DFT results

Ba3Ho2O6 (space group R-3c) was studied in HSE06 (remark: 4f levels left out), where its calculated minimum direct band gap equals 4.98 eV. Within HSE06, RbSbO2 (space group C2/c) is found to have a calculated energy gap of 3.28 eV. AgLuS2 (space group R-3m) was studied in PBE, where its E_f equals -1.29 eV per atom. KBO2 (space group R3) was studied in PBE, where its calculated density equals 1.71 g/cm^3, its E_hull (compound itself excluded from the hull) equals 58 meV atom⁻¹ and its cohesion energy equals 5.58 eV per atom. Experimentally, KBO2 (R-3c) has a density of 2.3 g/cm³ (298 K). Cs3Pb3Bi (space group Cm) was studied in r2SCAN, where its net magnetization equals 0.00 Bohr magnetons per atom. CaHg2Tl (space group Fm-3m) was studied in r2SCAN, where its calculated density equals 10.44 g/cm^3, its E_hull (compound itself excluded from the hull) equals 26 meV atom⁻¹ and its D(EF) equals 0.49 per eV per atom. Within r2SCAN, Pb3O4 (space group P42/mbc) is found to have a volume of 18.8 A^3/atom. Experimentally, it has a volume of 18.20 Å³/atom (293 K, diffraction). La2SeS2 (space group Pnma) was studied in HSE06, where its calculated minimum direct band gap equals 1.47 eV. Within r2SCAN, BiCuS2 (space group Pnma) is found to have a volume of 22.0 A^3/atom. Measurements on it find a volume of 21.85 Å³/atom (diffraction). CsCl-type PdIn was studied in the RPA on formation and cohesion (on PBEsol's orbitals) (remark: from fcc In), where its compound formation energy from RPA total energies equals -0.59 eV per atom. Experimentally, it has a formation enthalpy of -122.8 kJ/mol (powder, 320 K, liquid-tin solution calorimetry). ZrNbGe (space group I4/mmm) was studied in r2SCAN, where its calculated density equals 7.63 g/cm^3, its cohesion energy equals 6.11 eV per atom and its D(EF) equals 0.45 per eV per atom. Mn3Pd4Sn (space group I4/mmm) was studied in r2SCAN, where its E_f equals -0.49 eV per atom. Within r2SCAN, LiPO3 (space group Aem2) is found to have a net magnetization of 0.00 Bohr magnetons per atom. Zr2TiBi3 (space group P63/mmc) was studied in r2SCAN, where its bulk modulus B0 equals 84 GPa. Within r²SCAN+U, CuMn(HF2)2F2 (space group P21/c) is found to have an elastic shear modulus of 19 GPa and a Young's modulus of 43 GPa. O3-type NaTiS2 was studied in r²SCAN+rVV10, where its volume equals 18.1 A^3/atom. Measurements on it find a volume of 17.87 Å³/atom (diffraction). Fr2SnAs2 (space group Ibam) was studied in the RPA on the volume (on PBEsol's orbitals), where its equilibrium volume V0 within the random phase approximation (RPA) equals 40.82 A^3/atom. Within r2SCAN, K2Ni3S2 (space group R-3m) is found to have a largest atom-resolved magnetic moment of 0.66 μ_B, a μ_0M_s of 0.00 T, an absolute value of the spin polarization at EF of 0.0 % and an energy by which FM order is favored over the best competing order of -10 meV per magnetic atom. Na2SnSe3 (space group P21/c) was studied in r²SCAN+rVV10, where its net magnetization equals 0.00 Bohr magnetons per atom. BrCl (space group Cmcm) was studied in r²SCAN+rVV10, where its volume equals 28.1 A^3/atom. Within r2SCAN, Na5Re3O12 (space group R-3) is found to have a volume of 11.6 A^3/atom. NaRu(PO4)2 (space group R-3) was studied in r2SCAN, where its calculated energy gap equals 0.90 eV. Li3MnPS (space group P4/nmm) was studied in r²SCAN+rVV10, where its E_f equals -1.13 eV per atom. Within r²SCAN+rVV10, Cs3VF6 (space group I4/m) is found to have a calculated energy gap of 1.07 eV.